Calculated properties

rSCAN gives PbSiGe2 in #115 a volume of 26 Å³ per atom. DFT (PBE) gives hcp Os (at 4.5 GPa) a resistivity times mean free path, ρλ (in the basal plane) of 6.428 10⁻¹⁶ Ω m² and a resistivity times mean free path, ρλ (along c) of 4.352 10⁻¹⁶ Ω m². PBE+D3(BJ) predicts that Na2HgO2 in #139 (-4.5% biaxial strain in the (001) plane, other dimensions held) has an energy relative to the unstrained cell of 24.23 meV/atom and a mean in-plane stress, positive in tension of -6.087 GPa. Experimentally, K2SiF6 (Fm-3m) has a volume of 14.47 Å³/atom (diffraction). PET-OMAD-S (machine-learned potential) gives hieratite (K2SiF6) a volume of 15 Å³ per atom. DFT (PBE) predicts that Ta in #229 has a density of states within about 0.4 eV of the Fermi level of 1.315 states/eV per atom. Experiment gives TiN (face-centred cubic, Fm-3m) at ambient pressure a density of 5.4 g/cm³ (298 K). Experiment gives TiN (fcc, Fm-3m) at ambient pressure a = 4.24 Å (bulk). DFT (PBEsol) predicts that rock-salt TiN in #225 (at 3 GPa) has a lattice constant a of 4.190 Å, a density of 5.585 g/cm³, a mean distance to the nearest neighbour of 2.095 Å, a shortest distance from N to its first shell of neighbours of 2.095 Å, a longest distance from N to its first shell of neighbours of 2.095 Å and a change in volume of -0.967 %. Experiment gives ReO3 (Pm-3m) a resistivity of 6.95 μΩ cm (300 K). DFT (PBEsol) gives cubic ReO3 in #221 (remark: doubtful) a resistivity at 300 K of 5 μΩ cm. r2SCAN meta-GGA predicts that NbVN2 in #187 has a density of states within about 0.2 eV of the Fermi level of 0.114 states/eV per atom. DFT-LDA gives ZrCoP in #216 a calculated band gap of 1.3 eV. In the lab, MoP (P-6m2) at ambient pressure shows a volume of 14.35 Å³/atom (diffraction). SevenNet-0 (machine-learned potential) gives MoP in #187 (at 6 GPa) a volume of 14 Å³ per atom. Experimentally, GeTe (R3m) has a formation enthalpy of -7.8 kcal/mol (298 K). AM05 gives alpha-GeTe in #160 a formation energy of -0.1 eV per atom. EDIP (force field) predicts that 3C-SiC (+4.5% biaxial strain in the (110) plane) has an energy relative to the unstrained cell of 60.73 meV/atom and a mean in-plane stress, positive in tension of 19.42 GPa. AM05 predicts that VW in #221 has a volume of 14 Å³ per atom. DFT (PBEsol) predicts that AgPt in P-3m1 has a shear modulus (Hill average) of 62.13 GPa, a Young's modulus (Hill average) of 168.3 GPa, an elastic constant C11 of 323.6 GPa, an elastic constant C12 of 152.4 GPa, an elastic constant C13 of 124.9 GPa and an elastic constant C33 of 293.4 GPa. DFT (PBEsol) predicts that Al4As3P in P-43m has a birefringence (extraordinary less ordinary index) of 0.000. Measurements on ReB2 (P63/mmc) find a = 2.9, c = 7.478 Å (hexagonal, powder) and a density of 12.669 g/cm³ (X-ray). DFT (PBEsol) gives hexagonal ReB2 a lattice constant a of 2.895 Å, a lattice constant c of 7.464 Å, a density of 12.74 g/cm³ and a mean distance to the nearest neighbour of 1.955 Å. Experiment gives unstrained GaP (F-43m) a volume of 20.24 Å³/atom (diffraction). GFN1-xTB (tight binding) gives 3C-GaP (-1% biaxial strain in the (111) plane) a volume of 22 Å³ per atom. In experiments on Hf (P63/mmc) at ambient pressure, the shear modulus is 56 GPa (293 K) and the Young's modulus is 141 GPa (97.0 wt% Hf, 2.8 wt% Zr). In experiments on Hf (hcp, P63/mmc) at ambient pressure, the C11 is 181 GPa (single crystal). In experiments on Hf (α, hcp, P63/mmc) at ambient pressure, the C12 is 77.2 GPa (single crystal, 298 K, adiabatic). DFT (PBEsol) gives hcp Hf in #194 (at 3 GPa) a density of states within about 0.2 eV of the Fermi level of 0.784 states/eV per atom, a mean Fermi velocity of 3.524 10⁵ m/s, a shear modulus (Hill average) of 57.21 GPa, a Young's modulus (Hill average) of 148.9 GPa, an elastic constant C11 of 203.2 GPa and an elastic constant C12 of 84.43 GPa. Experimentally, unstrained ZnS (zincblende, F-43m) has an electron mass of 0.34 m_e (average mass at zone centre). PBE+D4+U predicts that cubic ZnS (+2% uniaxial strain along [110]) has a mean electron effective mass of 0.19 electron masses. r2SCAN meta-GGA gives TaWCo6 in P-6m2 an elastic constant C33 of 551.4 GPa, an elastic constant C44 of 130.6 GPa, a Poisson's ratio (Hill average) of 0.282, a longitudinal speed of sound in a polycrystal of 6.127 km/s, a transverse speed of sound in a polycrystal of 3.375 km/s and an elastic Debye temperature of 497.4 K. PET-MAD-S 1.6 (machine-learned potential) gives InAuPtSn in #156 an elastic constant C44 of 33.53 GPa, a Poisson's ratio (Hill average) of 0.362, a longitudinal speed of sound in a polycrystal of 3.224 km/s, a transverse speed of sound in a polycrystal of 1.500 km/s and an elastic Debye temperature of 180.9 K. DFT (PBEsol) predicts that AuAg2Ga in #187 has a resistivity times mean free path, ρλ (along c) of 13.80 10⁻¹⁶ Ω m², a Poisson's ratio (Hill average) of 0.376, a longitudinal speed of sound in a polycrystal of 3.694 km/s, a transverse speed of sound in a polycrystal of 1.645 km/s and an elastic Debye temperature of 216.8 K. DFT (PBEsol) gives Mg3PbS4 in #221 a longitudinal speed of sound in a polycrystal of 5.484 km/s, a transverse speed of sound in a polycrystal of 3.186 km/s and an elastic Debye temperature of 387.7 K. HSE06@PBE predicts that In2AlN3 in I-4m2 has a calculated smallest direct gap of 1.493 eV. vdW-DF2 gives Pb2MoWO8 in #82 a formation energy of -2.3 eV per atom. DFT (PBEsol) predicts that GaInAs2 in #166 has an elastic Debye temperature of 233.2 K. In experiments on Sn (I41/amd), the volume is 27.05 Å³/atom (diffraction). PET-OMat-S (machine-learned potential) predicts that bcc Sn in Im-3m has a volume of 28 Å³ per atom. In the lab, CdGa2S4 (I-4) shows a band gap of 3.44 eV (defect chalcopyrite, 298 K). HSE06@PBE predicts that cadmium thiogallate (CdGa2S4) has a calculated band gap of 3.3 eV. When Ag3Sn (Pmmn) is measured, the volume is 18.49 Å³/atom (diffraction). DFT (PBE) predicts that Ag3Sn in #221 has a volume of 19 Å³ per atom. DFT-LDA predicts that B2 ScRu in Pm-3m (+1% biaxial strain in the (001) plane, other dimensions held) has a density of states within about 0.2 eV of the Fermi level of 0.890 states/eV per atom, a mean Fermi velocity of 5.345 10⁵ m/s, a Drude plasma energy (mean over directions) of 7.552 eV, a Drude plasma energy (in the basal plane) of 7.529 eV, a Drude plasma energy (along c) of 7.599 eV and a resistivity times mean free path, ρλ (mean over directions) of 6.238 10⁻¹⁶ Ω m². vdW-DF predicts that NaNCO in #160 (+2% biaxial strain in the (11-20) plane, other dimensions held) has an energy relative to the unstrained cell of 3.173 meV/atom and a mean in-plane stress, positive in tension of 1.617 GPa. r2SCAN meta-GGA gives Hf2CN in #123 a volume of 12 Å³ per atom.